formula & symmetry & method & volume [Å³ per atom] & expt. \\
\hline
gallium(III) oxide (Ga$_{2}$O$_{3}$) & Pbcn & r²SCAN+D3(BJ) & 9.3 & Ga2O3 (C2/m): volume = 10.44 Å³/atom (273 K, diffraction) \\